{"formula": "Sn2Cu5Pd", "sg": "Pm, monoclinic", "case": "+0.5% axial strain in the [100] direction", "xc": "PBEsol", "volume per atom [Å^3/atom]": 14}
{"formula": "ZnSnO2", "sg": "C2/m, monoclinic", "xc": "r2SCAN+D3(BJ)", "volume per atom [Å^3/atom]": 13}
{"formula": "Sb2OS2 (antimony oxysulfide)", "case": "two-dimensional structure, uniaxial strain of +2.4% in the sheet plane, transverse to the shortest primitive vector", "xc": "HSE06", "calculated band gap [eV]": 2.8}
{"formula": "WC-type NbN", "sg": "P-6m2", "case": "+1% uniaxial strain along [0001], other dimensions held", "xc": "LDA", "average nearest-neighbor distance [Å]": 2.213, "shortest Nb–X distance (X in the first shell) [Å]": 2.213, "maximum first-shell bond length around niobium [Å]": 2.213}
{"formula": "SiS2-type beryllium chloride", "case": "+1.5% axial strain in the [001] direction", "xc": "PET-OMAD-S+D3(BJ) (machine-learned potential)", "volume per atom [Å^3/atom]": 21, "measured": "unstrained BeCl2 (Ibam): volume 22.58 Å³/atom (diffraction)"}
{"formula": "Ta2O5 (tantala)", "sg": "Cmmm, orthorhombic", "xc": "PBEsol", "maximum first-shell bond length around oxygen [Å]": 2.193}
{"formula": "ZnMgO2", "sg": "Pmmn, orthorhombic", "case": "under biaxial strain of +2% in the (010) plane", "xc": "PBEsol", "strain energy [meV per atom]": 5.931, "direction-averaged in-plane stress σip (positive for tension) [GPa]": 4.973}
{"formula": "SnSi2C3", "sg": "P3m1", "case": "-2% biaxial strain in the (0001) plane", "xc": "PBE", "lattice parameter a [Å]": 3.191, "cell length c [Å]": 8.363, "volumetric mass density [g cm⁻³]": 4.748, "average nearest-neighbor distance [Å]": 1.824, "shortest Si–X distance (X in the first shell) [Å]": 1.832, "maximum first-shell bond length around silicon [Å]": 1.958}